DFT results

Formula & Space group & System & Functional & Remark & Result & lab value \\
\hline
cadmium ruthenium nickel carbide CdRuNi$_{2}$C & P4/mmm & - & DFT (r2SCAN) & - & volume 12 Å³ per atom & - \\
ScInBr6 & Fm-3m & - & TASK & - & calculated smallest direct gap 1.907 eV & - \\
Cs3NbO4 & Imm2 & +1.5% biaxial strain in the (001) plane & DFT (PBEsol) & doubtful & hole mass (harmonic mean over directions) 6.287 m_e & - \\
MnIr2Al3 & P4/mmm & -3.6% biaxial strain in the (110) plane & vdW-DF-cx & - & density of states within about 0.2 eV of the Fermi level 0.425 states/eV per atom; spin polarisation near the Fermi level -67.91 %; largest spin moment on one atom 1.445 μB & - \\
Ti4WCu3 & P4/mmm & - & MACE-MPA-0 (machine-learned potential) & - & shear modulus (Hill average) 45.75 GPa; Young's modulus (Hill average) 122.3 GPa; elastic constant C11 168.0 GPa; elastic constant C12 119.2 GPa; elastic constant C13 103.8 GPa; elastic constant C33 141.7 GPa & - \\
Ag-Cu-Pd-Sn compound Ag$_{2}$Cu$_{3}$PdSn$_{2}$ & Pm & - & PET-OMat-S (machine-learned potential) & without LO-TO splitting & top optical phonon 182 cm⁻¹ & - \\
Ir-Mn compound IrMn & P4/mmm & ε$_{biax}$ = +1% in the (001) plane & PET-OMat-S (machine-learned potential) & - & volume 13 Å³ per atom & unstrained IrMn (P4/mmm): volume 13.53 Å³/atom (diffraction) \\
IrCo3Pt & R3m & - & PBEsol+DMFT & - & largest lasting moment of a d shell in the paramagnet 1.025 μB; largest instantaneous moment of a d shell 1.707 μB; mass enhancement of the quasiparticles 2.179 & - \\